Calculated properties

BaCaTi2O6 (space group Imm2) / DFT-HSE06 / calculated smallest direct gap 3.797 eV
monoclinic ordered W0.25Mo0.75S1.5Se0.5 (space group No. 8), at 6 GPa / DFT (LDA) / calculated smallest direct gap 1.331 eV
tetragonal LiO4I (space group No. 88) / HSE06@PBE / calculated smallest direct gap 4.306 eV
rhombohedral ordered ZnGa0.5In1.5O4 (space group No. 166), -2.4% biaxial strain in the (0001) plane / HSE06@PBE / calculated smallest direct gap 3.195 eV
hexagonal CdS (space group No. 194), at 3 GPa / DFT-r2SCAN / calculated smallest direct gap 1.089 eV; vs experiment: CdS (wurtzite, P63mc) at ambient pressure: band gap = 2.42 eV (at Γ)
orthorhombic ZnIn2O4 (space group No. 62), +1.2% uniaxial strain along [100] / DFT (LDA) / calculated smallest direct gap 0.686 eV
rhombohedral ordered Ga0.2Al0.8N (space group No. 160) / mBJ / calculated smallest direct gap 4.033 eV
PbY2Ta2O9 (space group I4/mmm), at 4 GPa / DFT-r2SCAN / calculated smallest direct gap 2.940 eV
trigonal ordered MgS0.875Se0.125 (space group No. 156) / DFT-PBE / calculated smallest direct gap 2.903 eV
SnGe2Si3N8 (space group C2/m), +2.4% uniaxial strain along [100] / DFT (LDA) / calculated smallest direct gap 1.028 eV
Zn3SSeTe (space group P3m1), +0.75% biaxial strain in the (0001) plane / HSE06@PBE / calculated smallest direct gap 1.117 eV
S (space group P3221) / HSE06@PBE / calculated smallest direct gap 3.575 eV
rhombohedral ordered KCl0.5Br0.5 (space group No. 166), -3% biaxial strain in the (0001) plane, other dimensions held / r2SCAN+rVV10 / calculated smallest direct gap 5.342 eV
monoclinic HfGe2SiO8 (space group No. 6), -0.8% biaxial strain in the (001) plane / r2SCAN+rVV10 / calculated smallest direct gap 2.525 eV
monoclinic ScAlO3 (space group No. 12), -1.5% biaxial strain in the (001) plane / DFT (LDA) / calculated smallest direct gap 3.916 eV
monoclinic ordered Sc0.5Al0.5N (space group No. 12), -0.8% biaxial strain in the (010) plane / DFT-PBE / calculated smallest direct gap 1.204 eV
CdI2-type SnSe2, +1.5% uniaxial strain along [11-20], other dimensions held / HSE06@PBE / calculated smallest direct gap 1.316 eV; vs experiment: unstrained SnSe2 (CdI2 type (C6), P-3m1): smallest direct gap = 1.62 eV (direct transition, optical absorption)
rock-salt RbCl (space group Fm-3m) / DFT-HSE06 / calculated smallest direct gap 6.269 eV; vs experiment: band gap = 8.3 eV
orthorhombic ZrPbSi2O8 (space group No. 47), at 7.5 GPa / DFT (LDA) / calculated smallest direct gap 0.202 eV
monoclinic ordered Cs0.5Rb0.5Cl4 (space group No. 7), -1.5% biaxial strain in the (100) plane / HSE06@PBE / calculated smallest direct gap 3.846 eV
orthorhombic Cs2PbSnBr5Cl (space group No. 38) / HSE06@PBE / calculated smallest direct gap 1.265 eV
PtSSe, atomically thin sheet / GFN1-xTB (tight binding) / calculated smallest direct gap 1.382 eV
rhombohedral KNbO3 (space group R3m), at 2 GPa / DFT-PBEsol / calculated smallest direct gap 2.923 eV
Al2GaP2As (space group P3m1) / DFT-HSE06 / calculated smallest direct gap 2.635 eV
GeSi3O8 (space group C2/m), at 4 GPa / HSE06@PBE / calculated smallest direct gap 6.114 eV
BiSbSeTe2 (space group P1), +4.5% shear strain between [100] and [001] / HSE06@PBE / calculated smallest direct gap 0.443 eV
tetragonal NaMgAs (space group No. 129), at 1 GPa / DFT-PBEsol / calculated smallest direct gap 1.112 eV
InGaN2 (space group P3m1), +3.6% shear strain between [0001] and [1-100] / HSE06@PBE / calculated smallest direct gap 1.317 eV; vs experiment: In0.5Ga0.5N (alloy, wurtzite, P63mc): band gap = 1.75 eV (film, 295 K, optical absorption)
rhombohedral YSc2GaN4 (space group No. 166), on the lattice of YSc2InN4 / DFT-HSE06 / calculated smallest direct gap 2.575 eV
trigonal Mg3SSeTe (space group No. 156) / DFT-HSE06 / calculated smallest direct gap 2.257 eV
monoclinic Na6LiAgS4 (space group No. 12), +2% biaxial strain in the (010) plane, other dimensions held / HSE06@PBE / calculated smallest direct gap 3.429 eV
4H-SnS2 (space group P63mc) / DFT (LDA) / calculated smallest direct gap 1.239 eV; vs experiment: SnS2 (CdI2 type (C6), P-3m1): smallest direct gap = 2.88 eV (direct transition, optical absorption)